vdW-DF3-opt1 predicts that intermetallic TaNi$_4$Ga (space group C2/m) has a DOS within ~0.2 eV of E$_F$ of 0.551 states/eV per atom.

r²SCAN+D4 predicts that the (1 0 0) CuFSSr surface (space group P4/nmm) (17.5-Å-thick slab) has a γ$_{surf}$ of 0.82 J/m2.

DD-r²SCANH gives TiS$_3$ (titanium trisulfide) (space group P2$_1$/m) a computed largest eigenvalue gap in the neighborhood of the Fermi level of 1.071 eV and a computed HOMO-LUMO energy gap ΔE$_{HL}$ of 1.071 eV. Measurements on it find an optical gap of 1.07 eV (at an unstated temperature, from the photocurrent's spectrum, on interconnected ribbons).

r²SCAN+D3(BJ) predicts that a neutral selenium antisite on the gallium site (SeGa) (next to 1 Al and 3 Te) in AlGaSeTe (space group P3m1) (48-atom supercell) has a net spin magnetic moment per cell of 1 μ_B and a maximum site-projected spin moment of 0.310 μ_B.

PET-OMAD-S (machine-learned potential) predicts that the (0 1 0) intermetallic TiMo surface (space group Pmmn) (14.1-Å-thick slab) has a γ$_{surf}$ of 2.70 J/m2.

WC gives the (101) surface of Ba3Lu2O6 (space group I4/mmm) (4.2 Å film) an electron affinity of 0.42 eV.

LDA gives platinum on the palladium site (PtPd) in intermetallic La$_2$Pd$_2$In (space group P4/mbm) (sublattice concentration 1/12) (remark: doubtful: it includes the strain energy of another functional's geometry) an energy of substitution of -0.58 eV.

HSE predicts that the (0 1 0) intermetallic Ba$_2$AgIn$_2$ surface (space group C2/m) (7.8-Å-thick slab) has a DOS within ~0.2 eV of E$_F$ of 0.538 states/eV per atom.

r²SCAN predicts that calcium on the titanium site (CaTi) (site 1 of 2) in BaTiO$_3$ (barium titanate) (space group C222$_1$) (sublattice concentration 1/6) (remark: doubtful) has a net spin magnetic moment per cell of 2 μ_B and a maximum site-projected spin moment of 0.497 μ_B.

SevenNet-l3i5 (machine-learned potential) gives the (100) surface of ZrTi2SiO8 (space group Cmmm) (9.5 Å film) a γ$_{surf}$ of 0.93 J/m2.

PET-OMat-S (machine-learned potential) predicts that Sb substituting for Bi in Pt9In2Bi (space group P4/mmm) (1 in 4) has an energy of substitution of -0.63 eV.

r²SCAN predicts that the (1 0 1) intermetallic MoCo$_3$Al$_2$ surface (space group P4/mmm) (10.5-Å-thick slab) has a workfunction of 4.09 eV.

HSE gives a (110)-cut slab of intermetallic RuPtNi$_2$Al$_2$ (t ≈ 8 Å, outermost Al atoms replaced with Ge) a DOS within ~0.2 eV of E$_F$ of 0.608 states/eV per atom.

r²SCAN gives CsAgTeS3 (space group P21/c) (remark: doubtful: it includes the strain energy of another functional's geometry) an E$_f$ of -0.53 eV/atom.

HSE predicts that the (110) surface of PdSn (space group Pnma) (6.6 Å film) (remark: doubtful: it includes the strain energy of another functional's geometry) has a γ$_{surf}$ of 1.16 J/m2.

GGA-PBEsol gives CuAg4Au3Al (space group Cm) a DOS within ~0.4 eV of E$_F$ of 0.291 states/eV per atom and an E$_{mix}$ (ref. Ag$_4$Au$_4$Al and Cu$_4$Ag$_4$Al, both Cm) of -17.69 meV atom⁻¹.